First-principles data

Compound & Space group & Case & Theory & Remark & Result & experiment \\
\hline
TiTaC2 & Pmmn & - & rev-vdW-DF2 & - & electronic DOS in a window of about ±0.2 eV centered on the Fermi energy 0.305 states/eV per atom & - \\
NiCoIn & P6_3/mmc & at a pressure of 16 GPa & PW91 & - & electronic DOS in a window of about ±0.2 eV centered on the Fermi energy 1.027 states/eV per atom; near-E_F spin polarization -19.30 % & - \\
Nb & Im-3m & at 3 GPa & DFT (PBEsol) & - & electronic DOS in a window of about ±0.2 eV centered on the Fermi energy 1.464 states/eV per atom; Fermi velocity averaged over the Fermi surface 5.800 10⁵ m/s; ħω_p (directional average) 9.552 eV; orientation-averaged ρλ product 3.795 10⁻¹⁶ Ω m² & Nb (Im-3m) at ambient pressure: plasma energy = 7.21 eV (from infrared Drude fit, optical), product of resistivity and mean free path = 3.72 10⁻¹⁶ Ω m² (the material constant of Mayadas et al.) \\
Mo2ReS6 & Cm & biaxial ε_∥ = -4.5%, (001) plane & PBE+D3(BJ) & - & electronic DOS in a window of about ±0.2 eV centered on the Fermi energy 0.311 states/eV per atom; strain energy E_s 47.60 meV/atom; average in-plane stress (σ_xx + σ_yy)/2 (tensile > 0) -12.04 GPa & - \\
Co2SiGe & P4/mmm & -2% uniaxial strain along [110] & DFT-LDA & - & electronic DOS in a window of about ±0.2 eV centered on the Fermi energy 0.841 states/eV per atom; Fermi velocity averaged over the Fermi surface 3.097 10⁵ m/s; near-E_F spin polarization -30.34 %; largest atomic spin magnetic moment 0.398 μB; strain energy E_s -1.702 meV/atom; uniaxial stress (+ tensile, − compressive) 1.339 GPa & - \\
Ti3MoSi3Ge & Pmm2 & - & DFT (PBEsol) & - & electronic DOS in a window of about ±0.2 eV centered on the Fermi energy 0.618 states/eV per atom & - \\
TaNbNi2Al4 & Cm & - & RPBE & - & electronic DOS in a window of about ±0.2 eV centered on the Fermi energy 0.792 states/eV per atom & - \\
NbWS2Te2 & P3m1 & +0.5% uniaxial strain along [1-100] & DFT (PBE) & - & electronic DOS in a window of about ±0.2 eV centered on the Fermi energy 0.630 states/eV per atom & - \\
Fe2Ni5 & C2/m & (001) biaxial strain, ε_∥ = +4.5%, ε_⊥ = 0 & DFT (PBE) & - & electronic DOS in a window of about ±0.2 eV centered on the Fermi energy 1.128 states/eV per atom; near-E_F spin polarization -70.36 %; largest atomic spin magnetic moment 2.870 μB & - \\
CaIn2Si2 & P4mm & - & TPSS & doubtful & electronic DOS in a window of about ±0.2 eV centered on the Fermi energy 0.138 states/eV per atom & - \\
CaAu2Cd & Fm-3m & - & DFT (PBEsol) & - & electronic DOS in a window of about ±0.2 eV centered on the Fermi energy 0.378 states/eV per atom; Fermi velocity averaged over the Fermi surface 9.423 10⁵ m/s; polycrystalline shear modulus in the Voigt-Reuss-Hill approximation 19.26 GPa; Young's modulus (Voigt–Reuss–Hill average) 53.41 GPa; second-order elastic constant C11 91.14 GPa; second-order elastic constant C12 72.01 GPa & - \\
Pb3Si5 & P3m1 & +4.5% shear deformation between [11-20] and [1-100] & DFT (PBE) & - & electronic DOS in a window of about ±0.2 eV centered on the Fermi energy 0.265 states/eV per atom & - \\